At the DFT (PBEsol) level, Ni₇Zn [Fm3̄m] shows a volume per atom of 11 Å³ per atom.
At the DFT (PBEsol) level, K₃InI₄ [I4/mmm] (+1% uniaxial strain along [100]) shows a volume per atom of 42 Å³ per atom.
According to hybrid DFT (HSE06), Rb3AsO4 [P63] has a volume per atom of 27 Å³ per atom.
At the r²SCAN-L level, LaBiO₂Cl₂ [P4mm] shows a volume per atom of 19 Å³ per atom.
At the OFR2 level, AlTi5 [P-6m2] (at 10 GPa) shows a volume per atom of 16 Å³ per atom.
According to hybrid DFT (HSE06), Ba₂SrAs₂ [P3̄m1] has a volume per atom of 37 Å³ per atom.
According to r²SCAN+SOC, ordered AlP₀.₂₅As₀.₇₅ [C2/m] has a volume per atom of 18 Å³ per atom.
According to SevenNet-0 (machine-learned potential), L12 TiIr3 [Pm-3m] has a volume per atom of 15 Å³ per atom. In the lab, it shows a volume of 14.36 Å³/atom (diffraction).
According to GFN1-xTB (tight binding), B₂NP [P4̄m2] (-1% biaxial strain in the (001) plane) has a volume per atom of 9 Å³ per atom.
According to MS-B86bl, Ti₂NbAl₅ [Pmmm] has a volume per atom of 16 Å³ per atom.
At the HSEsol+SOC level, Y₂Ni₂Te [P6̄m2] (-1% biaxial strain in the (0001) plane) shows a volume per atom of 21 Å³ per atom.
At the DFT (PBEsol) level, MgZn₂SbAs [C2/m] shows a volume per atom of 21 Å³ per atom.
At the DFT (PBEsol) level, ferroelectric LiTaO3 [R3c] (+3% biaxial strain in the (0001) plane) shows a volume per atom of 11 Å³ per atom. When unstrained LiTaO3 (R3c) is measured, the volume is 10.57 Å³/atom (293 K, diffraction).
According to HSEsol, Ti₂MoSi [Ama2] has a volume per atom of 15 Å³ per atom.
According to DFT (r2SCAN), ordered CsPbBr₀.₅Cl₂.₅ [Cm] has a volume per atom of 35 Å³ per atom.
At the DFT (PBEsol) level, CsRhF₆ [R3̄] shows a volume per atom of 18 Å³ per atom.
At the DFT (PBEsol) level, Mg₂Si₂P₃Bi [C2] shows a volume per atom of 23 Å³ per atom.
At the optB88-vdW level, BiSeO [I4/mmm] shows a volume per atom of 22 Å³ per atom.
At the MS-PBEl level, HgBr₃ [C2] (remark: doubtful: it relaxed to a cell whose proportions differ from the given one's by over 8%) shows a volume per atom of 48 Å³ per atom.
At the HSE12s level, LiO₈ [C2] (remark: doubtful: it relaxed to a cell whose proportions differ from the given one's by over 8%) shows a volume per atom of 11 Å³ per atom.
According to DFT-LDA, ordered Ga₀.₅Al₀.₅Se₀.₅S₀.₅ [P3m1] (-1% biaxial strain in the (0001) plane) has a volume per atom of 22 Å³ per atom.
At the HSE06+D3(BJ) level, HgSbS₃ [Cmc2₁] shows a volume per atom of 22 Å³ per atom.
According to DFT (r2SCAN), O3-LiMoO₂ has a volume per atom of 9 Å³ per atom.
At the hybrid DFT (HSE06) level, LiAgTe [Cmme] shows a volume per atom of 28 Å³ per atom.
At the rigid-ion Morse (force field) level, reidite (ZrSiO4) [I41/a] (+1.6% biaxial strain in the (001) plane) shows a volume per atom of 10 Å³ per atom. Measurements on unstrained ZrSiO4 (I41/a) find a volume of 9.81 Å³/atom (diffraction).
According to PET-OMAD-S (machine-learned potential), Cu₃Zn [P4/mmm] has a volume per atom of 12 Å³ per atom.
According to PET-OMat-S (machine-learned potential), germanium(IV) oxide (GeO₂) [Ima2] (-1% uniaxial strain along [100]) has a volume per atom of 20 Å³ per atom. As measured, unstrained GeO2 (P42/mnm) has a volume of 9.21 Å³/atom (diffraction).
At the PET-OMAD-S (machine-learned potential) level, RbZnAlBr6 [P312] shows a volume per atom of 32 Å³ per atom.
According to DFT (r2SCAN), MgGa₂SnAs₄ [I4̄2m] has a volume per atom of 25 Å³ per atom.
According to MACE-MPA-0 (machine-learned potential), Ni₄PtAl₅ [P4/mmm] has a volume per atom of 13 Å³ per atom.
According to hybrid DFT (HSE06), In3AlP2As2 [Amm2] has a volume per atom of 26 Å³ per atom.
At the r²SCAN+SOC level, Zr₂O [Pnnm] shows a volume per atom of 16 Å³ per atom.